DFT results

| Formula | Space group | System | Functional | Remark | Result | expt. |
|---|---|---|---|---|---|---|
| Cd3 S1 Se1 Te1 | P6<sub>3</sub>mc | - | PBEsol | doubtful: the gap is so narrow that the bands may be crossed or inverted | calculated smallest direct gap 0.021 eV | - |
| Au1 Ti2(001) slab | I4/mmm | 5.6 Å thick layer | HSE06 | - | work function 4.00 eV | - |
| SiTe2 | Ibam | - | r2SCAN+D3(BJ) | - | density 4.519 g/cm³; mean distance to the nearest neighbour 2.523 Å; lattice constant a 6.775 Å; lattice constant b 9.548 Å; lattice constant c 6.436 Å; mean distance from Te to its 2 nearest neighbours 2.523 Å | SiTe2 (phase not stated): density = 4.39 g/cm³ |
| hexagonal yttrium indium oxide | P6<sub>3</sub>cm | - | RS-DDH | - | calculated widest gap near the Fermi level 4.312 eV; calculated gap between filled and empty levels 4.312 eV | band gap = 3.8 eV (powder, diffuse reflectance edge) |
| cadmium tin phosphide chalcopyrite | - | Cl replacing P, 1/16 substitution | HSE06 | - | lattice constant a 5.941 Å; lattice constant c 11.75 Å; mean distance from the doped site to its 4 nearest neighbours 2.882 Å; change in volume per atom 1.610 % | - |
| Cu1 Fe4 Hf5 | P4/mmm | - | PBEsol | - | density of states within about 0.2 eV of the Fermi level 0.497 states/eV per atom; shear modulus (Hill average) 76.97 GPa; Young's modulus (Hill average) 201.5 GPa; elastic constant C11 323.3 GPa; elastic constant C12 101.7 GPa; elastic constant C13 109.8 GPa | - |
| Ge4 La1 Rh6 | P-6m2 | Si replacing Ge (9-fold site), x_Si = 25% | PBEsol+SOC | - | density of states within about 0.4 eV of the Fermi level 0.392 states/eV per atom | - |
| Bi3InTe6 | Cmc21 | - | SCAN+rVV10 | doubtful: the gap is so narrow that the bands may be inverted | electron effective mass 0.12 m_e | - |
| Ta5B2Ge | I4/mcm | Al substituting for B, 12.5% Al | HSE06 | - | density of states within about 0.4 eV of the Fermi level 0.268 states/eV per atom | - |
| Al3 Fe4 Si1 | P4/mmm | - | PBEsol | - | calculated band gap 0.00 eV | - |
| Ag1 F1 Ra1 S1 | P4/nmm | - | PBEsol | without LO-TO splitting | highest zone-center phonon 278 cm-1 | - |
| Ag2 Cu1 Sn2 | Fmmm | - | r2SCAN+D3(BJ) | - | volume 19.6 Å³/atom | - |